{"formula": "In2Al3As4Sb", "sg": "Imm2", "xc": "DFT-PBEsol", "bulk elastic modulus [GPa]": 61}
{"formula": "C28H24N2O4S4", "sg": "P-1", "case": "at 1.5 GPa", "xc": "PET-MAD-S 1.6+D3(BJ) (machine-learned potential)", "cell volume per atom [A^3/atom]": 9.3, "measured": "C28H24N2O4S4 (P-1) at ambient pressure: volume 10.78 Å³/atom (296 K, diffraction)"}
{"formula": "WTa2Si2C5", "sg": "R3m", "xc": "DFT-HSE06", "calculated Eg [eV]": 0.00}
{"formula": "InGeSb", "sg": "R3m", "xc": "MS1", "calculated Eg [eV]": 0.00}